Calculated properties

| Compound | Symmetry | Functional | Remark | Result | experimental value |
|---|---|---|---|---|---|
| cubic HgCr2S4 | Fd-3m, No. 227 | SCAN | - | spin contribution to the Cr magnetic moment 2.73 μ_B | ordered moment 2.71 μB (for Cr, 4.2 K) |
| orthorhombic CrB | - | RPBE | - | spin contribution to the Cr magnetic moment 0.00 μ_B | - |
| MAX-phase Cr2AlC | - | vdW-DF3-opt2 | - | spin contribution to the Cr magnetic moment 0.40 μ_B; spin contribution to the C magnetic moment 0.01 μ_B | - |
| spinel ZnCr2Se4 | - | SCAN | - | spin contribution to the Cr magnetic moment 2.84 μ_B | ordered moment 3 μB (for Cr, 4.2 K) |
| AlB2-type CrB2 | - | B3LYP | - | spin contribution to the Cr magnetic moment 2.32 μ_B | ordered moment 0.5 μB (for Cr, in a cycloidal order, by neutron scattering, on a very thin sample) |
| PdCrO2 | R-3m | B3LYP | - | spin contribution to the Cr magnetic moment 2.43 μ_B | ordered moment 2.2 μB (delafossite, single crystal, for Cr, 2 K, single-crystal neutron diffraction) |
| spinel CdCr2O4 | - | r2SCANh | - | spin contribution to the Cr magnetic moment 2.48 μ_B | - |
| HgCr2Se4 | Fd-3m | r2SCAN+D4 | - | spin contribution to the Cr magnetic moment 2.93 μ_B | ordered moment 3 μB (for Cr, 2 K, saturation magnetization per Cr ion) |
| rhombohedral CrF3 | R-3c, No. 167 | PBE | - | spin contribution to the Cr magnetic moment 2.33 μ_B | ordered moment 3 μB (for Cr, 4.2 K) |
| A15 Cr3Ir | - | B3LYP | - | spin contribution to the Cr magnetic moment 3.04 μ_B | - |
| CrCl3 | C2/m | vdW-DF3-opt2 | - | spin contribution to the Cr magnetic moment 2.65 μ_B | CrCl3 (vacancy-ordered CdCl2 type): ordered moment 3 μB (for Cr) |
| orthorhombic Cr3B4 | Immm, No. 71 | r2SCAN+D4 | - | spin contribution to the Cr magnetic moment 1.52 μ_B | - |
| spinel CdCr2Se4 | - | r2SCAN+D3 | D3 may have made this false | spin contribution to the Cr magnetic moment 2.93 μ_B | - |
| spinel CdCr2S4 | - | rev-vdW-DF2 | - | spin contribution to the Cr magnetic moment 2.71 μ_B | ordered moment 3 μB (normal cubic spinel, single crystal, for Cr, 2 K, SQUID magnetometry) |
| 1T-CrTe2 | P-3m1 | revTPSS | - | spin contribution to the Cr magnetic moment 2.68 μ_B | - |
| orthorhombic Cr2SiO4 | Fddd, No. 70 | PBE+D3 | D3 may have made this false | spin contribution to the Cr magnetic moment 2.60 μ_B | - |
| monoclinic LiCrGe2O6 | P21/c, No. 14 | BLYP | - | spin contribution to the Cr magnetic moment 2.33 μ_B | ordered moment 2.33 μB (for Cr) |
| cubic Cr23C6 | Fm-3m, No. 225 | LDA | - | spin contribution to the Cr magnetic moment 0.00 μ_B | - |
| CaTi2O4-type MgCr2O4 | - | PBE+U | - | spin contribution to the Cr magnetic moment 2.41 μ_B | MgCr2O4 (I41/amd): ordered moment 2.08 μB (for Cr, neutron diffraction) |
| rhombohedral Cr2(SO4)3 | R-3, No. 148 | vdW-DF2 | - | spin contribution to the Cr magnetic moment 2.40 μ_B | - |
| hexagonal Cr2GaC | P63/mmc, No. 194 | LAK | - | spin contribution to the Cr magnetic moment 2.05 μ_B | - |
| monoclinic CrF2 | P21/c, No. 14 | r2SCAN-L | - | spin contribution to the Cr magnetic moment 3.04 μ_B | ordered moment 3.96 μB (for Cr, 4.2 K) |
| rhombohedral Sc3CrO6 | R-3, No. 148 | rVV10 | - | spin contribution to the Cr magnetic moment 2.37 μ_B | - |
| tetragonal Cr5Ge3 | I4/mcm, No. 140 | r2SCAN | - | spin contribution to the Cr magnetic moment 3.04 μ_B | - |